Simulation summary

MoAlB MAB phase [Cmcm, orthorhombic], under an applied pressure of 15 GPa | DFT (r2SCAN) | unit-cell parameter a 3.143 Å | b-axis lattice constant 13.67 Å | lattice constant c 3.045 Å | theoretical density 6.789 g cm⁻³ | mean distance to the closest neighbouring atom 2.124 Å | smallest first-neighbour distance of aluminum 2.263 Å [measured: MoAlB (Cmcm): a = 3.21, b = 13.98, c = 3.1 Å (polycrystal, XRD, on the paper's own axes); MoAlB (Cmcm) at ambient pressure: density 6.373 g/cm³]
rhombohedral silver tantalum oxide AgTaO3 [R-3c, rhombohedral] | DFT-PBEsol (remark: without LO-TO splitting) | highest optical phonon frequency at Γ 904 cm⁻¹
cubic ordered InP0.5As0.5 [F-43m, cubic], (001)-plane biaxial strain: -0.8% | HSE06@PBE | computed energy gap 0.82 eV
trigonal Al1 As3 B2 [P3m1, trigonal] | SevenNet-l3i5 (machine-learned potential) | bulk modulus B 70 GPa
monoclinic Al2 In3 P4 Sb1 [Cm, monoclinic] | DFT-PBE | effective mass of electrons 0.10 m_0
rhombohedral gold copper oxide AuCuO2 [R-3m, rhombohedral], using the LaCuO2 cell parameters | DFT-PBEsol | computed energy gap 0.00 eV
monoclinic cadmium nickel telluride CdNiTe2 [Cm, monoclinic] | SCAN | density of states within about 0.4 eV of the Fermi energy 0.780 states/eV per atom
rhombohedral scandium indium oxide ScIn3O6 [R3, rhombohedral], ε_biax = +1.6% in the (0001) plane, all other strains zero | PBE0 | computed minimum direct energy gap 4.086 eV